{"formula": "LaLuO3", "sg": "P3m1", "xc": "PBE+D3(BJ)", "calculated energy gap [eV]": 4.2, "expt.": "LaLuO3 (Pnma): optical gap 5.6 eV (at an unstated temperature, on a single crystal)"}
{"formula": "Fe8CuNi3", "sg": "P-3m1", "xc": "SevenNet-0 (machine-learned potential)", "elastic stiffness c44 [GPa]": 24.85, "Poisson's ratio νH in the Hill approximation": 0.371, "speed of sound (longitudinal, polycrystalline) [km s⁻¹]": 3.784, "aggregate shear-wave velocity VS [km s⁻¹]": 1.713, "θD from elastic constants [K]": 253.9}
{"formula": "TiNbN2", "sg": "P4/mmm", "xc": "PBEsol", "remark": "doubtful", "mean magnitude of the group velocity on the Fermi surface [10⁵ m/s]": 7.675}
{"formula": "2H-AlN", "case": "at p = 3 GPa", "xc": "r2SCAN+D4", "hole eff. mass (directional harmonic avg.) [m₀]": 0.689}
{"formula": "Sr2GaAl2Ge", "sg": "Pmm2", "case": "-0.75% equibiaxial strain in (100)", "xc": "PBEsol", "calculated energy gap [eV]": 0.0}
{"formula": "3C-SiC", "case": "-0.5% equibiaxial strain in (001)", "xc": "PBE", "ρ [g/cm^3]": 3.192, "average distance from each atom to its closest neighbor [Å]": 1.892, "minimum first-shell coordination distance d_min of C [Å]": 1.892, "maximum distance from C to its first-shell neighbors [Å]": 1.892, "εzz (z normal to the (001) plane) [%]": 0.329, "expt.": "unstrained SiC (β, F-43m): density 3.2 g/cm³ (powder)"}
{"formula": "Hf3Zr3Al6C10", "sg": "P-3m1", "case": "under uniaxial strain of -1% in the [0001] direction", "xc": "PBEsol", "unit-cell parameter a [Å]": 3.330, "cell length c [Å]": 27.12, "ρ [g/cm^3]": 6.958, "average distance from each atom to its closest neighbor [Å]": 2.127, "minimum first-shell coordination distance d_min of Al [Å]": 1.923, "maximum distance from Al to its first-shell neighbors [Å]": 2.050}
{"formula": "Na2SO4-V", "case": "+1.5% equibiaxial strain in (001)", "xc": "RPBE", "CBM effective mass [m₀]": 0.54}
{"formula": "Ta3Nb3CN5", "sg": "Cm", "case": "+1.6% equibiaxial strain in (001)", "xc": "MACE-MPA-0 (machine-learned potential)", "volume [Å3/atom]": 11}
{"formula": "Au3TaS2Te2", "sg": "Cmm2", "xc": "r2SCAN", "unit-cell parameter a [Å]": 8.382, "lattice constant b [Å]": 8.917, "cell length c [Å]": 6.073, "ρ [g/cm^3]": 7.984, "average distance from each atom to its closest neighbor [Å]": 2.493, "minimum first-shell coordination distance d_min of Te [Å]": 2.680}
{"formula": "SbFeO3", "sg": "R3m", "case": "under uniaxial strain of +3% in the [1-100] direction", "xc": "LAK", "density of electronic states g(E) within roughly 0.2 eV on either side of the Fermi level [states/eV per atom]": 0.111, "spin polarisation in the vicinity of the Fermi level [%]": -25.82, "maximum spin magnetic moment on a single atom [μB]": 4.212}
{"formula": "famatinite Cu3SbS4", "case": "+1.5% equibiaxial strain in (001)", "xc": "r2SCAN+rVV10", "remark": "doubtful", "density of electronic states g(E) within roughly 0.2 eV on either side of the Fermi level [states/eV per atom]": 0.152}
{"formula": "La2YTiO6", "sg": "P3m1", "xc": "PBEsol", "formation energy per atom [eV per atom]": -3.3}
{"formula": "TiMoS4", "sg": "P-6m2", "case": "+1.5% uniaxial strain along [1-100], other dimensions held", "xc": "GFN1-xTB (tight binding)", "remark": "doubtful: it relaxed to a cell whose proportions differ from the given one's by over 8%", "strain energy [meV atom⁻¹]": 1.745, "stress along the uniaxial loading direction (positive for tension) [GPa]": 1.980}
{"formula": "MgCoSiO4", "sg": "Pnma", "xc": "PBE+U", "maximum spin magnetic moment on a single atom [μB]": 2.750}
{"formula": "2H delafossite CuGaO2", "xc": "PBEsol", "calculated minimum direct band gap [eV]": 1.714, "expt.": "CuGaO2 (Pna21): band gap 1.47 eV (powder, diffuse reflectance absorption edge)"}
{"formula": "Sn2Si5", "sg": "R3m", "case": "with the lattice vectors of Ge2Si5", "xc": "PBEsol", "density of electronic states g(E) within roughly 0.4 eV on either side of the Fermi level [states/eV per atom]": 0.177}
{"formula": "NbTi3Si2Ge2", "sg": "Pmmm", "case": "under uniaxial strain of +1.5% in the [010] direction", "xc": "PBEsol", "unit-cell parameter a [Å]": 3.603, "lattice constant b [Å]": 4.552, "cell length c [Å]": 7.481, "ρ [g/cm^3]": 5.928, "average distance from each atom to its closest neighbor [Å]": 2.589, "minimum first-shell coordination distance d_min of Si [Å]": 2.595}
{"formula": "calcite-type GaBO3", "sg": "R-3c", "case": "+2% equibiaxial strain in (0001)", "xc": "PBEsol", "volume [Å3/atom]": 9, "expt.": "unstrained GaBO3 (R-3c): volume 8.53 Å³/atom (100 K, diffraction)"}
{"formula": "W4SeTe7", "sg": "P3m1", "xc": "rev-vdW-DF2", "unit-cell parameter a [Å]": 3.506, "cell length c [Å]": 27.98, "ρ [g/cm^3]": 9.523, "average distance from each atom to its closest neighbor [Å]": 2.707, "minimum first-shell coordination distance d_min of Te [Å]": 2.731, "maximum distance from Te to its first-shell neighbors [Å]": 2.739}
{"formula": "GaAlNAs", "sg": "Pmm2", "case": "+0.75% equibiaxial strain in (001)", "xc": "PBE", "maximum distance from As to its first-shell neighbors [Å]": 2.412, "εzz (z normal to the (001) plane) [%]": -0.924}
{"formula": "HfNbN2", "sg": "P4/mmm", "xc": "PBE", "volume [Å3/atom]": 11}
{"formula": "Hf2ZrVSe8", "sg": "P-3m1", "case": "on the lattice of Hf2ZrVS8", "xc": "PBE+D3(BJ)", "average distance from each atom to its closest neighbor [Å]": 2.591, "average of the 3 shortest interatomic distances from the Se site [Å]": 2.591}
{"formula": "ScGaN2", "sg": "P3m1", "xc": "PBE", "remark": "without LO-TO splitting", "maximum zone-center phonon frequency (no LO-TO splitting) [1/cm]": 601}
{"formula": "Sc2RuFeO6", "sg": "R3", "xc": "PBE", "net magnetization [μB/atom]": 0.4}
{"formula": "Hf2Zr2NbN5", "sg": "I4/mmm", "case": "-2% equibiaxial strain in (110)", "xc": "PBE", "volume [Å3/atom]": 11}
{"formula": "CuInSn2P4", "sg": "I-4", "xc": "PBEsol", "unit-cell parameter a [Å]": 5.694, "cell length c [Å]": 11.38, "ρ [g/cm^3]": 4.856, "average distance from each atom to its closest neighbor [Å]": 2.372}
{"formula": "Cs2SnI6", "sg": "Fm-3m", "xc": "PBE", "unit-cell parameter a [Å]": 12.05, "ρ [g/cm^3]": 4.353, "average distance from each atom to its closest neighbor [Å]": 3.211, "expt.": "a = 11.642 Å (cubic K2PtCl6 type, 300 K, powder XRD)"}
{"formula": "MoB", "sg": "Cmcm", "case": "with the lattice vectors of NiB", "xc": "PBEsol", "calculated energy gap [eV]": 0.0, "expt.": "unstrained MoB (phase not stated): band gap 0 eV (a metal, no gap)"}
{"formula": "SrCaO2", "sg": "P-6m2", "case": "-1% uniaxial strain along [1-100]", "xc": "PBEsol", "calculated energy gap [eV]": 3.0}
{"formula": "AuI", "sg": "Cmcm", "case": "on the lattice of InI", "xc": "r2SCAN", "calculated minimum direct band gap [eV]": 0.729}
{"formula": "AlNbO4", "sg": "P-4m2", "xc": "rSCAN", "remark": "doubtful", "hole eff. mass (directional harmonic avg.) [m₀]": 1.085}